Computed values

Compound & Space group & System & Functional & Remark & Result & expt. \\
\hline
monoclinic C2F6S & P21/m & at 1 GPa & r²SCAN+D3(BJ) & - & V/N 12.5 Å³ per atom & - \\
rhombohedral molybdenum triboride & R-3m & +1.6% biaxial strain in the (0001) plane & PBEsol & without LO-TO splitting & highest-frequency Γ mode without LO–TO splitting 908 1/cm & - \\
orthorhombic Ga2Al3P4As & Imm2 & +2.4% biaxial strain in the (010) plane, other dimensions held & r2SCAN & - & calculated direct gap Eg,dir 1.819 eV & - \\
Ca3GaO & Pm-3m & - & MACE-MPA-0 (machine-learned potential) & - & V/N 22.2 Å³ per atom & - \\
orthorhombic HfSn2GeO8 & Cmmm & - & r2SCAN & - & direction-averaged hole mass mh (harmonic mean) 1.662 m_0; isotropic shear modulus μ (Hill approximation) 108.3 GPa; polycrystalline Young's modulus (Hill) 279.3 GPa; Poisson's ratio (Voigt–Reuss–Hill average) 0.289; polycrystalline longitudinal sound velocity 7.012 km/s & - \\
hexagonal zirconium gallium nitride Zr2GaN & P63/mmc & on the lattice of Ti2GaN & r2SCAN & - & electrical resistivity at 300 K 20.2 μΩ·cm & - \\
Hf2ZrRh & P4/mmm & - & r2SCAN & - & B0 132 GPa & - \\
orthorhombic GeSn3O4 & Amm2 & - & r²SCAN+rVV10 & without LO-TO splitting & highest-frequency Γ mode without LO–TO splitting 492 1/cm & - \\
tetragonal indium aluminum phosphide InAlP2 & P-4m2 & +3% biaxial strain in the (001) plane & HSE06 & - & calculated direct gap Eg,dir 2.412 eV & Al0.5In0.5P (alloy, F-43m): smallest direct gap = 2.69 eV (film, 5 K) \\
trigonal Ga2AlPAs2 & P3m1 & - & OFR2 & - & V/N 21.7 Å³ per atom & - \\
tetragonal vanadium titanium carbide VTi3C4 & I4/mmm & - & r²SCAN+SOC & - & DOS near EF (about ±0.2 eV) 0.300 states/eV per atom & - \\
rhombohedral cadmium mercury selenide Cd3HgSe4 & R3m & on the lattice of Cd3HgS4 & GAM & - & calculated bandgap 0.52 eV & - \\